Simulation summary

cotunnite-type calcium dihydride (space group Pnma) by GGA-PBE → volume 11.9 Å³ per atom [measured: volume 11.98 Å³/atom (diffraction)]
wurtzite gallium(III) arsenide by PBE+D3 (remark: without LO-TO splitting) → highest zone-center phonon frequency 264 cm⁻¹ [measured: GaAs (P63mc): highest zone-centre phonon 267 cm⁻¹ (nanostructure, Raman scattering at room temperature)]
WMoS₄ (space group R3m), under biaxial strain of +2.4% in the (0001) plane by GFN1-xTB (tight binding) → hole mass (harmonic mean over directions) 0.590 m_e, energy relative to the unstrained cell 12.60 meV/atom, mean in-plane stress, positive in tension 4.753 GPa
Mg₂ScNi (space group P6₃cm) by GGA-PBE → largest spin moment on one atom 0.000 μB
Sr₂HfNbO₆ (space group P4/mmm) by RPBE (remark: doubtful: it includes the strain energy of another functional's geometry) → formation energy -2.90 eV per atom
Sn₂SSe (space group P4/mmm) by GGA-PBE → formation energy -0.42 eV per atom
YGaN2 (space group Pmc21) by GGA-PBEsol → mean electron effective mass 0.24 electron masses
Pb2SnTe4 (space group Ama2) by GGA-PBE → calculated smallest direct gap 0.629 eV
FeNbTe₃ (space group P2₁/m), AFM, alternating (010) planes by vdW-DF-cx → net magnetic moment 0.00 μB per atom
yttrium hexaboride (YB₆) (space group Pm3̄m) by GGA-PBE → density of states within about 0.2 eV of the Fermi level 0.126 states/eV per atom, shear modulus (Hill average) 83.31 GPa, Young's modulus (Hill average) 215.4 GPa, elastic constant C11 460.2 GPa, elastic constant C12 29.33 GPa, elastic constant C44 38.51 GPa [measured: Young's modulus 383 GPa]
Fe2CoNi (space group Cmcm) by PET-OMat-S (machine-learned potential) → formation energy 0.00 eV per atom
SnSi11 (space group Cm), -1.5% biaxial strain in the (001) plane by SevenNet-l3i5 (machine-learned potential) → energy relative to the unstrained cell 4.027 meV/atom, mean in-plane stress, positive in tension -2.011 GPa
SnGe3HfSiP8 (space group Pm) by GGA-PBE → density 3.841 g/cm³, mean distance to the nearest neighbour 2.353 Å, lattice constant a 9.738 Å, lattice constant b 3.783 Å, lattice constant c 10.34 Å, β of the conventional cell 116.1 °
praseodymium sesquioxide (Pr₂O₃) (space group P3̄m1), +3% uniaxial deformation along [11̄00], cell otherwise fixed by GGA-PBEsol → calculated band gap 0.00 eV [measured: unstrained Pr2O3 (P-3m1): band gap 3.9 eV (single crystal, optical absorption edge)]
La₂Mn₂O₃Se₂ (space group I4/mmm), FM state by GGA-PBE → density of states within about 0.2 eV of the Fermi level 0.239 states/eV per atom, spin polarisation near the Fermi level 37.63 %, largest spin moment on one atom 3.797 μB [measured: La2Mn2O3Se2 (I4/mmm): ordered moment 4.15 μB (for Mn, at 6 K, by neutron powder diffraction)]
Y₂Ni₃AsCl (space group R3m) by MACE-MPA-0 (machine-learned potential) → lowest optical phonon at the zone centre (negative if imaginary) 59.06 cm⁻¹
Ge₅Sn (space group P3m1) by GGA-PBEsol → volume 24.8 Å³ per atom
Fe₁₄CoNi (space group Cmmm), under biaxial strain of +1% in the (001) plane by GGA-PBEsol → net magnetic moment 2.22 μB per atom
Fe2ZrSi2 (space group I4/mmm) by GGA-PBEsol → density of states within about 0.2 eV of the Fermi level 0.753 states/eV per atom, Drude plasma energy (mean over directions) 4.128 eV, Drude plasma energy (in the basal plane) 3.696 eV, Drude plasma energy (along c) 4.877 eV, resistivity times mean free path, ρλ (mean over directions) 11.25 10⁻¹⁶ Ω m², resistivity times mean free path, ρλ (in the basal plane) 12.52 10⁻¹⁶ Ω m²
Ge₂ZrTiO₆ (space group I4mm), under an applied pressure of 5 GPa by HSE → calculated band gap 2.39 eV
Sr₂ZrTiO₆ (space group P4/mmm), under an applied pressure of 5 GPa by PET-OMat-S (machine-learned potential) → lowest optical phonon at the zone centre (negative if imaginary) -238.3 cm⁻¹
In₃GaN₃As (space group Amm2), under +4.5% shear between [001] and [100] by SevenNet-l3i5 (machine-learned potential) → energy relative to the unstrained cell 5.008 meV/atom, shear stress 2.006 GPa
KMnH3 (space group Pm-3m), spins alternating (001) planes by GGA-PBEsol → volume 11.5 Å³ per atom
trimanganese tetroxide (Mn₃O₄) (space group Fdd2), -2.4% axial strain in the [001] direction by LAK → net magnetic moment 0.00 μB per atom [measured: unstrained Mn3O4 (I41/amd): saturation moment per atom 0.267 μB (in a field of 10 kOe)]